KNaCl2 (I41/amd) was studied in r2SCAN+rVV10, where its mean atomic volume equals 26.2 Å3/atom.
Within r2SCAN+rVV10, SnNiScLi (F$\bar{4}$3m) is found to have a D$_{calc}$ of 6.19 g/cm3, a ΔE vs. competing phases of -67 meV/atom and an atomisation energy per atom of 4.19 eV atom⁻¹.
Within DFT (r2SCAN), λ-Ta$_{2}$O$_{5}$ (Pbam) is found to have a D$_{calc}$ of 8.51 g/cm3, a ΔE vs. competing phases of 22 meV/atom and an atomisation energy per atom of 7.37 eV atom⁻¹. In the lab, Ta2O5 (phase not stated) shows a density of 8.2 g/cm³ (given as specific gravity). In the lab, Ta2O5 (rhombic) shows a cohesive energy of 7.1745 eV per atom (0 K).
Cu6Hg3As4S12 (R3) was studied in hybrid DFT (HSE06), where its calculated energy band gap equals 1.29 eV.
Within DFT (r2SCAN), GaScS$_{3}$ (Pmn2$_{1}$) is found to have a ΔE$_{f}$ of -1.50 eV atom⁻¹.
Within hybrid DFT (HSE06), Sr2ScAsS2 (I4/mmm) is found to have a mean atomic volume of 24.9 Å3/atom.
WNaB$_{3}$O$_{8}$ (P1) was studied in DFT (r2SCAN), where its total magnetic moment per atom equals 0.00 μB per atom.
PbZrS2 (P63/mmc) was studied in phonons alone in PBEsol, at 300 K, where its electron mean free path at 300 K equals 4.2 nm.
Within DFT (PBE), AgTi$_{2}$H$_{2}$ (I4/mmm) is found to have a mean atomic volume of 10.8 Å3/atom.
Within hybrid DFT (HSE06), BiCuSCl2 (Cmc21) is found to have a calculated energy band gap of 1.67 eV. Experiment gives BiCuSCl2 (Cmcm) a band gap of 1.44 eV (polycrystal, optical transmission).
NbLiTe$_{2}$ (P6$_{3}$/mmc) was studied in DFT (r2SCAN), where its calculated minimum vertical gap between the valence and conduction bands equals 1.00 eV.
Within hybrid DFT (HSE06), H$_{4}$F$_{7}$N (P1) is found to have a calculated minimum vertical gap between the valence and conduction bands of 9.06 eV.
Sc$_{2}$C$_{3}$N$_{6}$ (P6$_{3}$/mcm) was studied in evGW0 from r2SCAN, where its E$_{g}$^dir (evGW₀) equals 5.31 eV.
Within rev-vdW-DF2, CsReCl4 (P4/mmm) is found to have a total magnetic moment per atom of 0.00 μB per atom.
Sn$_{2}$Zn$_{19}$PbS$_{19}$ (P3m1) (wavelength: 555, thickness: 200) was studied in r2SCAN, for the best-conducting or the mean polarisation (remark: above a zero of ε1 at 0.84 eV that is too damped to count), where its lowest plasmon energy (best-conducting or mean polarization) equals 16.85 eV.
BaCaNi4P4 (P4/mmm) was studied in r2SCAN, from the optical spectrum, where its free-carrier plasma energy equals 4.13 eV.
La2Cu2I (P-6m2) was studied in r2SCAN+rVV10, where its calculated energy band gap equals 0.00 eV.
Within r2SCAN+rVV10, Ta$_{3}$O$_{7}$F (Cmmm) is found to have a ΔE$_{f}$ of -3.20 eV atom⁻¹.
Within DFT (r2SCAN), AlMg$_{2}$LiNa$_{4}$F$_{12}$ (R3) is found to have an ε$_{inf}$ of 1.89, a minimum optical vibrational frequency of 61 1/cm, a maximum phonon frequency ω$_{max}$ at Γ (with NAC) of 678 1/cm and a dielectric factor 1/ε∞ − 1/ε0 in the Fröhlich coupling of 0.427.
KGeSiH (P3m1) was studied in r2SCAN with independent particles and r2SCAN's gap, where absorption reaches 1 per μm (remark: by direct transitions alone, 0.05 eV above the indirect gap), where its photon energy at α = 1 × 10⁴ cm⁻¹ equals 1.94 eV.
AlSiCN (P3m1) was studied in hybrid DFT (HSE06), where its calculated minimum vertical gap between the valence and conduction bands equals 5.43 eV.
Within r2SCAN+rVV10, KMn2SbSe (I4mm) is found to have a ΔE$_{f}$ of -0.75 eV atom⁻¹.
Within DFT (r2SCAN), YRbO$_{2}$ (R$\bar{3}$m) (temperature: 300) is found to have a lattice contribution to the thermal conductivity at 300 K, maximized over direction (Boltzmann equation, r2SCAN functional) of 9.21 W/m·K, a lattice contribution to the thermal conductivity at 300 K (directional average, single isotope per element, r2SCAN + BTE) of 7.79 W/m·K, a 4ph scattering rate Γ$_{4ph}$ normalised by the total rate for heat-carrying modes at 300 K (BTE with r2SCAN force constants) of 13 % and a mean free path above which phonons carry half of the heat at 300 K (Boltzmann transport, r²SCAN) of 15.2 nm.
zincblende GaN was studied in a calculation of effective masses (r2SCAN on HSE06's structure, without spin-orbit coupling), where its r2SCAN-calculated average m$_{h}$* equals 0.92 mₑ, its conduction-band density of states effective mass equals 0.18 mₑ, its electron effective mass in the lightest direction equals 0.18 mₑ, its m*$_{e}$ along the heaviest axis equals 0.18 mₑ, its energy separation to the next conduction band at the CBM equals 5.00 eV and its m*$_{DOS}$,h equals 2.92 mₑ. Experimentally, GaN (F-43m) has an electron mass of 0.15 m_e (zincblende, band edge). Experimentally, GaN (hexagonal, P63mc) has a hole mass of 0.6 m_e (298 K).
Within DFT (r2SCAN), MgAuBi (F-43m) is found to have an electrical resistivity of a square nanowire 8 nm wide at 300 K (r2SCAN) of 45.7 μΩ-cm.
K2TaNbO6 (Pm) was studied in DFT (r2SCAN), where its ε$_{inf}$ equals 4.90, its wavenumber of the lowest optical phonon at the Γ point equals 89 1/cm, its maximum phonon frequency ω$_{max}$ at Γ (with NAC) equals 882 1/cm, its frequency of the softest polar mode equals 89 1/cm and its birefringence Δn at zero frequency equals 2.45.
OsRe$_{2}$V$_{2}$Si (Cmmm) was studied in DFT (r2SCAN), where its D$_{calc}$ equals 14.31 g/cm3, its atomisation energy per atom equals 6.64 eV atom⁻¹ and its density of states at the Fermi level equals 0.245 per eV per atom.
Within DFT (r2SCAN), IrNiLi$_{2}$H$_{6}$ (Fm$\bar{3}$m) is found to have a mean atomic volume of 7.4 Å3/atom.
Within DFT (r2SCAN), TaVO5 (Cc) is found to have a mean atomic volume of 14.3 Å3/atom. When TaVO5 (Pnma) is measured, the volume is 16.19 Å³/atom (diffraction).
Within DFT (r2SCAN), anatase (TiO$_{2}$) (temperature: 300) is found to have a lattice contribution to the thermal conductivity at 300 K, maximized over direction (Boltzmann equation, r2SCAN functional) of 11.99 W/m·K, a smallest principal value of the lattice thermal conductivity tensor at 300 K from the Boltzmann transport equation with r²SCAN of 7.26 W/m·K, a κ$_{ph}$ anisotropy ratio (max/min, 300 K, r2SCAN-BTE) of 1.65, a lattice contribution to the thermal conductivity at 300 K (directional average, single isotope per element, r2SCAN + BTE) of 10.44 W/m·K, an average frequency-normalised phonon linewidth at 300 K (Boltzmann transport, r2SCAN) of 3.8 % and a relative coherence contribution to the lattice thermal conductivity at 300 K (BTE, r2SCAN) of 6 %.
Within hybrid DFT (HSE06), ZnWN2 (P63mc) is found to have a calculated energy band gap of 0.59 eV.
Nb$_{6}$Zr (I4/mmm) was studied in DFT (PBEsol), where its D$_{calc}$ equals 8.49 g/cm3 and its density of states at the Fermi level equals 1.62 per eV per atom.